DFT results

Rb$_{4}$Ti$_{4}$Si$_{3}$O$_{16}$ (P$\bar{4}$3m, no. 215) was studied in r2SCAN meta-GGA, where its net magnetic moment μ equals 0.0 μB per atom.
Mg2FeOsO6 (R3) was studied in r2SCAN+U, where its E$_{form}$ equals -2.1 eV atom⁻¹.
Within GGA-PBE, tetragonal BaMoO$_{4}$ is found to have a net magnetic moment μ of 0.0 μB per atom.
K$_{2}$CoO$_{2}$ (Ibam, no. 72) was studied in r2SCAN meta-GGA, where its maximum local moment m$_{max}$ equals 2.31 μB, its saturation magnetization equals 0.00 T and its magnetic energy difference ΔE = E$_{other}$ − E$_{FM}$ (lowest-energy other order) equals -35 meV per magnetic atom.
Within HSE06 hybrid DFT, Cs$_{2}$ZnSnTe$_{4}$ (I$\bar{4}$2m, no. 121) is found to have a calculated minimum direct energy gap of 2.10 eV.
Within r2SCAN+rVV10, Cu$_{2}$ZnMn$_{3}$O$_{8}$ (R$\bar{3}$m, no. 166) is found to have a density of 5.75 g/cc and a cohesive energy of 4.78 eV atom⁻¹.
Within r2SCAN meta-GGA, CaCuAs (P63/mmc) is found to have a density of 4.98 g/cc, a formation energy with respect to competing phases of -87 meV/atom and a cohesive energy of 3.90 eV atom⁻¹.
Within a learned potential, on a structure that the potential relaxed and DFT didn't, LiOsO$_{4}$ (C2/m, no. 12) is found to have an equilibrium volume V$_{0}$ from ML force field relaxation only (no DFT relaxation) of 10.36 Å3/atom, an energy of formation ΔE$_{f}$ from a machine-learned interatomic potential at the geometry optimized with that potential rather than DFT of -1.218 eV atom⁻¹ and a ML-potential decomposition energy (negative if stable, structure relaxed by the potential and not by DFT) of 54 meV/atom.
Cs2ClF (P4/mmm) was studied in r2SCAN meta-GGA, where its net magnetic moment μ equals 0.0 μB per atom.
Within r2SCAN+U, KFeF$_{4}$ (Cmcm, no. 63) is found to have a volume of 15 Å3/atom. Measurements on KFeF4 (Pmn21) find a volume of 15.11 Å³/atom (diffraction).
Within r2SCAN+rVV10, Li$_{11}$Bi$_{2}$I$_{5}$ (R3m, no. 160) is found to have a density of 3.73 g/cc, a formation energy with respect to competing phases of 39 meV/atom and a cohesive energy of 2.67 eV atom⁻¹.
Within r2SCAN+rVV10, Rb$_{2}$TlAuS$_{2}$ (C2, no. 5) is found to have a density of 5.36 g/cc and a cohesive energy of 3.15 eV atom⁻¹.
Within r2SCAN meta-GGA, Cs$_{2}$CaF$_{4}$ (I4/mmm, no. 139) is found to have a calculated band gap of 7.0 eV.
Within r2SCAN+rVV10, HgTlSi$_{7}$As (R3m, no. 160) is found to have an E$_{form}$ of 0.1 eV atom⁻¹.
RbNaSe$_{3}$ (Cmc2$_{1}$, no. 36) (NSP calculation) was studied in r2SCAN+rVV10, where its shear modulus of elasticity equals 10 GPa and its Young's modulus E equals 26 GPa.
Within r2SCAN meta-GGA, Sr$_{2}$VMoO$_{6}$ (Fm$\bar{3}$m, no. 225) is found to have a maximum local moment m$_{max}$ of 1.30 μB, a saturation magnetization of 0.00 T, an absolute spin polarisation at the Fermi level of 0.0 % and a magnetic energy difference ΔE = E$_{other}$ − E$_{FM}$ (lowest-energy other order) of -171 meV per magnetic atom.
AcCoO$_{3}$ (Pm$\bar{3}$m, no. 221) was studied in r2SCAN meta-GGA, where its E$_{form}$ equals -2.5 eV atom⁻¹.
orthorhombic MoRuP (NSP calculation) was studied in r2SCAN meta-GGA, where its density equals 9.39 g/cc, its cohesive energy equals 5.66 eV atom⁻¹ and its D(E$_{F}$) equals 0.79 per eV per atom.
SrCuN (Pnma, no. 62) (anion: N) was studied in r2SCAN meta-GGA, where its reaction energy for hydrolysis to NH$_{3}$ equals -3.16 eV per H₂O.
ScCrO$_{3}$ (R$\bar{3}$, no. 148) was studied in r2SCAN+U, where its net magnetic moment μ equals 0.0 μB per atom.
Within PET-MAD, by classical dynamics, Na$_{4}$ScO$_{2}$F$_{3}$ (R$\bar{3}$m, no. 166) (element: Na, temperature: 800, vacancies: 2) is found to have an activation energy for Na diffusion with 2% Na vacancies from MD with a universal potential of 0.69 eV.
Within r2SCAN meta-GGA, Au<sub>2</sub>Li<sub>2</sub>Rb (I4/mmm, no. 139) is found to have an E$_{form}$ of -0.4 eV atom⁻¹.
Within r2SCAN+rVV10, RbScTiO4 (R-3) is found to have a bulk modulus of 68 GPa.
Within r2SCAN+rVV10, K$_{3}$BP$_{2}$ (C2/c, no. 15) is found to have a volume of 28 Å3/atom. When it is measured, the volume is 29.20 Å³/atom (diffraction).
RbYHgTe$_{3}$ (Cmcm, no. 63) was studied in r2SCAN meta-GGA, where its net magnetic moment μ equals 0.0 μB per atom.
Within GGA-PBE, Cs$_{3}$Sb (P6$_{3}$/mmc, no. 194) is found to have an E$_{form}$ of -0.4 eV atom⁻¹.
Sr(IO$_{3}$)$_{2}$ (P$\bar{3}$, no. 147) was studied in r2SCAN+rVV10, where its exfoliation energy equals 47.2 meV Å⁻² and its E$_{exf}$ (no vdW term) equals 30.6 meV Å⁻².
BaAlBO4 (R3c) was studied in r2SCAN meta-GGA, where its net magnetic moment μ equals 0.0 μB per atom.
Within r2SCANh, Mg$_{2}$SbN$_{3}$ (P4$_{2}$/mnm, no. 136) is found to have an E$_{form}$ of -0.5 eV atom⁻¹.
Cs$_{2}$KVF$_{6}$ (I4/mmm, no. 139) was studied in GGA-PBE, where its density equals 4.01 g/cc, its formation energy with respect to competing phases equals -29 meV/atom and its cohesive energy equals 4.36 eV atom⁻¹. In experiments on Cs2KVF6 (elpasolite, Fm-3m), the density is 4.2 g/cm³ (powder).
Within r2SCAN meta-GGA, ThMn$_{4}$Sn$_{2}$ (P4$_{2}$/mnm, no. 136) is found to have a net magnetic moment μ of 0.0 μB per atom.
CsBH$_{4}$S$_{4}$ (Cc, no. 9) was studied in HSE06 hybrid DFT, where its calculated band gap equals 5.1 eV.